First-principles data

| compound | symmetry | system | measured | method | remark | result |
|---|---|---|---|---|---|---|
| CaCu4P2 | P21/c | - | - | r2SCAN meta-GGA | - | net magnetization 0.00 μ_B/atom |
| CsCu4Se3 | P4/mmm | - | - | r2SCAN, from the Fermi surface | - | ⟨ωp⟩ 2.10 eV |
| Sr2NiSi | Pmmn | - | - | r2SCAN meta-GGA | - | computed band-gap energy 0.00 eV |
| IrTe6Cl3 | R-3c | - | - | Boltzmann equation in r2SCAN+rVV10 | - | off-diagonal fraction κOD/κL at room temperature (BTE, r2SCAN) 10.00 %; max-to-min anisotropy ratio of the phonon thermal conductivity at room temperature from r²SCAN BTE calculations 4.92; minimum over directions of the lattice thermal conductivity κl at room temperature from r2SCAN Boltzmann transport 0.63 W m-1 K-1; average relative linewidth ⟨Γ/ω⟩ at room temperature from the r2SCAN phonon Boltzmann equation 2.80 %; r2SCAN BTE lattice thermal conductivity at room temperature, averaged over x, y and z 1.44 W m-1 K-1 |
| Bi2OS2 | P4/nmm | - | - | r2SCAN+rVV10 | - | ρ 7.63 g cm⁻³; ΔE vs. competing phases -5 meV per atom; E_coh 3.61 eV atom⁻¹ |
| LaCu2Al4Si | Pmm2 | - | - | r2SCAN meta-GGA | - | ρ 4.71 g cm⁻³; ΔE vs. competing phases 113 meV per atom; E_coh 4.21 eV atom⁻¹; N(EF) 0.21 per eV per atom |
| MgP4 | P2_1/c | - | - | full matrix elements in PBEsol, on HSE06's bands | - | μn computed using full matrix elements 130 cm2/V·s; full-matrix-element hole mobility 160 cm2/V·s |
| MgCd7O8 (10-10) | P-6m2 | - | - | r2SCAN meta-GGA | - | specific surface energy 0.85 J/m² |
| chalcopyrite CdSiAs2 | I-42d | - | band gap 1.55 eV (chalcopyrite, at Γ), band gap 1.52 eV | HSE06 hybrid DFT | - | computed direct band gap 1.44 eV; computed electronic band gap Eg with SOC included 1.39 eV |
| Ca4ZrO6 | R-3c | - | - | r2SCAN meta-GGA | - | shear modulus of elasticity 44 GPa; Young's modulus 114 GPa |
| LiTi4N5 | I4/m | - | - | Meep, on r2SCAN | - | extinction ratio of the wire-grid polariser at a wavelength of 365 nm 17.2 dB; transmission of the wire grid at 365 nm 72 % |
| Sc2SeS2 | Immm | (011) surface | - | r2SCAN meta-GGA | - | E_vac − E_VBM 6.22 eV |
| Mg2HgTe3 | Cc | - | - | perturbation theory (r2SCAN) | - | ε∞ used in AMSET 6.6 |
| NbRhSi | Pnma | - | - | r2SCAN meta-GGA | - | E_form -0.93 eV atom⁻¹ |
| Sr3SiO5 | I4/mcm | - | Sr3SiO5 (P4/ncc): volume 14.44 Å³/atom (diffraction) | r2SCAN meta-GGA | - | atomic volume 14.2 A^3/atom |
| Ca2BeSi2O7 | P-421m | - | - | r2SCAN meta-GGA | - | lattice contribution to the thermal conductivity along a at room temperature (Boltzmann transport, r2SCAN functional) 3.90 W m-1 K-1; κph(300 K) parallel to b from the Peierls–Boltzmann equation at the r²SCAN level 3.90 W m-1 K-1; c-axis κ_lat at room temperature from first-principles Boltzmann transport (r²SCAN) 2.74 W m-1 K-1; Λ50 at room temperature (phonon BTE, r2SCAN) 16.6 nm; average LTC at room temperature excluding isotope scattering, from r2SCAN Boltzmann transport calculations 3.54 W m-1 K-1; proportion of heat-carrying phonon scattering due to four-phonon interactions in an r2SCAN BTE calculation at room temperature 19.4 % |
| ScTi4N5 | Immm | - | - | anisotropic Eliashberg theory in r2SCAN | - | superconducting transition temperature from anisotropic Eliashberg theory in r2SCAN, including any correction for spin-orbit coupling 8.9 K |
| thortveitite-type Ca2As2O7 (110) | - | - | - | r2SCAN meta-GGA | - | E_vac − E_VBM 6.97 eV |
| CdBeSe2 | Pna21 | - | - | r2SCANh | - | computed direct band gap 2.95 eV; ρ 5.24 g cm⁻³; ΔE vs. competing phases 27 meV per atom |
| HfRh3B (310) | Pm-3m | - | - | r2SCAN meta-GGA | - | work function 4.48 eV |
| KBaBi2O6 (100) | I-42m | - | - | r2SCAN meta-GGA | - | specific surface energy 0.93 J/m² |
| Li2Cd5O5 (100) | Amm2 | - | - | r2SCAN meta-GGA | - | specific surface energy 0.90 J/m² |
| InAsS4 | P2/m | - | - | HSE06 hybrid DFT | - | computed band-gap energy 0.00 eV |
| Th2TlH4 | I4/mcm | - | - | r2SCAN+rVV10 | - | bulk modulus K 104 GPa |
| ScGe2 | Cmcm | compare: mixture | - | DFT (PBEsol) | - | volume V from the PBE functional revised for solids (PBEsol) 17.78 A^3/atom; energy of formation ΔEf (GGA-PBEsol) -0.658 eV atom⁻¹ |
| K3MnO3 | P21/c | - | - | r2SCAN meta-GGA | without LO-TO splitting | ω_max(Γ) 654 cm^-1 |
| LuTaN2 | P6_3/mmc | - | - | r2SCAN meta-GGA | - | atomic volume 11.6 A^3/atom |
| NaBeSb | P6_3/mmc | - | - | an optimally tuned hybrid (PBE-based) | - | tuned short-range exact-exchange admixture 29.1 %; quadratic spread of the Wannier function used to tune the functional 4.41 Å² |
| Li3Cu3Ga2 | R3m | - | - | r2SCAN meta-GGA | - | plasma energy ħω_p (r2SCAN) 7.50 eV; 300 K resistivity of 8-nm-wide square nanowires calculated with the r²SCAN functional 16.7 uOhm cm; electrical resistivity due to phonon scattering at 77 K, calculated with Ziman's formula and the r2SCAN functional 1.36 uOhm cm; r2SCAN Drude scattering time τ at room temperature 10.7 fs; r2SCAN phonon-limited TCR at room temperature 0.368 % per K; resistivity ratio of the least conductive to the most conductive direction at the r2SCAN level 1.33 |
| GaS | R-3m | - | GaS (P63/mmc): density 3.86 g/cm³ (298 K) | r2SCAN+D4 | - | ρ 3.90 g cm⁻³; ΔE vs. competing phases 5 meV per atom |
| As2Te2Se | R-3m | - | - | r2SCAN+rVV10 | - | bulk modulus K 36 GPa |
| Hf2Pd9Hg | P4/mmm | - | - | Eliashberg theory (on r2SCAN's linear response, with PBEsol's spin-orbit correction) | - | Sommerfeld coefficient γ (r2SCAN, SOC-corrected where applicable) 8.12 mJ/(mol K²); superconducting transition temperature from anisotropic Eliashberg theory in r2SCAN, including any correction for spin-orbit coupling 0.0 K; electron-phonon coupling strength 0.12; Tc (isotropic Migdal–Eliashberg) 0.0 K; product λ⟨ω²⟩ of EPC constant and mean square phonon frequency in r2SCAN, with any SOC correction 27 meV²; r2SCAN logarithmically averaged phonon energy ħω_log, with the spin-orbit coupling correction if any 13.6 meV |